Q: What does PBEsol give for BaCaMo4O8 (Amm2)?
A: The formation energy is -1.98 eV per atom.

Task: estimate the HISS result for Ca4Pt (P2/m).
Answer: calculated band gap 0.00 eV

Task: estimate the HSE06 result for Ti2CP (P63/mmc).
Answer: volume 12.4 Å³ per atom

Experimentally, unstrained IrO2 (P42/mnm) has a volume of 10.68 Å³/atom (diffraction).
Task: estimate the MS-B86bl result for rutile-type IrO2 (-1.5% uniaxial strain along [001]).
Answer: volume 10.7 Å³ per atom

Q: What does PBEsol give for Hf6N2O (P-31m)?
A: The bulk modulus is 191 GPa.

When InGaS3 (P61) is measured, the band gap is 2.73 eV (imaging spectroscopic ellipsometry).
Task: estimate the HISS result for the indium gallium sulfide InGaS3 (P6_3/mmc).
Answer: calculated band gap 1.37 eV

Task: estimate the HSE06 result for SiGe5P8 (Cc).
Answer: calculated band gap 0.87 eV

Q: What does r²SCAN+SOC give for SmYO2Br2 (Imma) (-1% biaxial strain in the (001) plane)?
A: The net magnetic moment is 0.83 μB per atom.

Q: What does r²SCAN+D3(BJ)-ATM give for the indium gallium aluminum phosphide In2GaAl2P5 (R3m) (remark: doubtful)?
A: The mean electron effective mass is 0.17 electron masses.

Task: estimate the rMGGAC result for SrBiAsO6 (P312) (+1.2% biaxial strain in the (0001) plane).
Answer: calculated band gap 2.52 eV

Q: What does mBEEF give for Ga2S2Te (I4_1md)?
A: The volume is 27.0 Å³ per atom.

Task: estimate the r²SCAN+D3(BJ) result for intermetallic Ca5Ga (P4/mmm).
Answer: calculated band gap 0.00 eV

Q: What does MACE-MPA-0 (machine-learned potential) give for Ba3Bi4O9 (R32)?
A: The bulk modulus is 29 GPa.

Q: What does PET-MAD-S 1.6 (machine-learned potential) give for intermetallic Mg2CuSn (P4/mmm)?
A: The bulk modulus is 57 GPa.

Experiment gives unstrained BAs (zinc blende, F-43m) a highest zone-centre phonon of 697.7 cm⁻¹ (single crystal, Raman spectroscopy).
Task: estimate the r²SCAN result for wurtzite BAs (P6_3mc) (-0.5% biaxial strain in the (10-10) plane) (remark: without LO-TO splitting).
Answer: highest zone-center phonon frequency 720 cm⁻¹

Q: What does r²SCAN give for the scandium tin carbide Sc6Sn2C (P-3m1) (on the lattice of Sc6Sn2O)?
A: The mean distance to the nearest neighbour is 2.419 Å and the mean distance from the C site to its 6 nearest neighbours is 2.208 Å.

Q: What does MACE-MPA-0 (machine-learned potential) give for intermetallic LaNi2Ga2 (I4/mmm)?
A: The volume is 18.1 Å³ per atom.

Task: estimate the TM result for W6GeSi2 (P-62m).
Answer: formation energy 0.00 eV per atom

Q: What does HSE06+D3(BJ) give for black P (Cmce) (+1.5% shear strain between [100] and [001])?
A: The lowest optical phonon at the zone centre (negative if imaginary) is 71.04 cm⁻¹.

Q: What does r²SCAN give for the indium gallium sulfide InGaS2 (C2/c)?
A: The formation energy is -0.67 eV per atom.

Q: What does r²SCAN give for Sn3GeC4 (Amm2)?
A: The static dielectric constant is 12.1.

Q: What does PBEsol give for Ga4AlAs2P3 (Imm2)?
A: The lowest optical phonon at the zone centre (negative if imaginary) is 66.36 cm⁻¹, the mean lattice thermal conductivity at 300 K is 30.78 W/(m K) and the mean lattice thermal conductivity at 300 K with a single isotope of each element is 31.58 W/(m K).

Task: estimate the HSE06 result for In3NAs2 (P3m1) (on the lattice of In3NP2).
Answer: density of states within about 0.4 eV of the Fermi level 0.056 states/eV per atom

Task: estimate the HSE06 result for the cesium magnesium hydride Cs2MgH4 (I4/mmm) (+1.2% biaxial strain in the (100) plane).
Answer: calculated band gap 3.94 eV